| crystal | space group | system | theory | remark | result | measured |
|---|---|---|---|---|---|---|
| CuK3S2 | R-3c | - | HSEsol | - | calculated lowest direct bandgap 3.40 eV; crystal density 2.28 g/cm^3; formation energy with respect to competing phases -22 meV/atom | - |
| CsTl2TaS4 | P-421c | - | DFT-HSE06 | - | calculated lowest direct bandgap 3.20 eV | - |
| IrTe2Cl | P21/m | - | DFT-HSE06 | - | calculated lowest direct bandgap 1.25 eV | - |
| AsRuS | Fdd2 | - | DFT-HSE06 | - | calculated lowest direct bandgap 1.59 eV | - |
| SbCl5 (antimony pentachloride) | C2/m | - | PBE+D3 | - | calculated lowest direct bandgap 1.65 eV | - |
| Be2Mg2N4Zr | R-3m | - | DFT-HSE06 | - | calculated lowest direct bandgap 3.07 eV | - |
| BrCl2IZr2 | Pm | - | DFT-HSE06 | - | calculated lowest direct bandgap 1.20 eV | - |
| Cl8OSb2 | P-1 | - | r2SCAN+D3 | - | calculated lowest direct bandgap 2.07 eV | - |
| F6MnPb | R-3 | - | DFT-HSE06 | - | calculated lowest direct bandgap 4.32 eV; crystal density 4.57 g/cm^3 | - |
| ScCoH6 | C2/m | - | DFT-r2SCAN | - | calculated lowest direct bandgap 1.98 eV | - |
| portlandite (calcium hydroxide) | - | - | DFT-HSE06 | - | calculated lowest direct bandgap 6.13 eV | - |
| K2NiF4-type dicalcium silicate | I4/mmm | - | DFT-HSE06 | - | calculated lowest direct bandgap 6.95 eV; crystal density 3.87 g/cm^3; formation energy with respect to competing phases 182 meV/atom | Ca2SiO4 (phase not stated): density = 3.27 g/cm³ (monoclinic) |
| BeCo2Cs2Te4 | P42/nnm | - | r2SCAN+rVV10 | - | calculated lowest direct bandgap 1.02 eV | - |
| K2TeO3 (potassium tellurite) | Cm | - | DFT-HSE06 | - | calculated lowest direct bandgap 4.93 eV; crystal density 3.38 g/cm^3; formation energy with respect to competing phases 37 meV/atom | - |
| CsCu2ICl2 | P21/m | - | HSEsol | - | calculated lowest direct bandgap 3.50 eV; calculated energy gap including spin-orbit interaction 3.43 eV; crystal density 4.45 g/cm^3; formation energy with respect to competing phases -13 meV/atom | - |
| Ag2SnTe4Tl2 | P2/c | - | DFT-HSE06 | - | calculated lowest direct bandgap 0.63 eV | - |
| BrCdO2Tl | P21/m | - | r2SCANh | - | calculated lowest direct bandgap 1.69 eV; crystal density 7.17 g/cm^3 | - |
| Sr3AsBr3 | Pm-3m | - | DFT-PBE | - | calculated lowest direct bandgap 1.57 eV | - |
| CsBeAuS2 | Cmme | - | HSEsol | - | calculated lowest direct bandgap 1.88 eV; calculated energy gap including spin-orbit interaction 1.70 eV; crystal density 5.69 g/cm^3; formation energy with respect to competing phases 19 meV/atom | - |
| LuS8TlZr3 | R-3m | - | DFT-HSE06 | - | calculated lowest direct bandgap 1.54 eV | - |
| Cd2Na2O3 | Imma | - | r2SCAN+U | - | calculated lowest direct bandgap 0.59 eV | - |
| α-As2Te3 | C2/m | - | DFT-HSE06 | - | calculated lowest direct bandgap 0.93 eV | band gap = 1.0 eV (298 K) |
| As4Se5Te | P-1 | - | DFT-HSE06 | - | calculated lowest direct bandgap 1.90 eV; calculated energy gap including spin-orbit interaction 1.78 eV | As2Se2.5Te0.5 (alloy, amorphous): optical gap = 1.13 eV (298 K, photon energy where absorption coefficient is about 8 cm-1, optical transmission) |
| Ni4O8Zn3 | R-3m | - | r2SCAN+U | - | calculated lowest direct bandgap 1.27 eV | - |
| BaTeO3 (barium tellurite) | P21/m | - | DFT-HSE06 | - | calculated lowest direct bandgap 3.88 eV | smallest direct gap = 3.8 eV (powder, diffuse reflectance) |
| O4Ra2Si | P-3m1 | - | DFT-HSE06 | - | calculated lowest direct bandgap 4.76 eV | - |
| Ca2N4SrU | Fmm2 | - | DFT-HSE06 | - | calculated lowest direct bandgap 2.70 eV | - |
| La2Y4O9 | C2/m | - | DFT-PBE | - | calculated lowest direct bandgap 3.62 eV | - |
| BeCO3 (beryllium carbonate) | Fddd | - | DFT-HSE06 | - | calculated lowest direct bandgap 7.79 eV | - |
| BiBrCdO2 | Cmcm | - | DFT-HSE06 | - | calculated lowest direct bandgap 3.13 eV | - |
| Li2Na2O8Si3 | I-4 | - | DFT-HSE06 | - | calculated lowest direct bandgap 6.19 eV | - |
| B2NdO8Tc | P-1 | ISPIN = 1 | r2SCAN+rVV10 | 4f levels left out | calculated lowest direct bandgap 3.84 eV | - |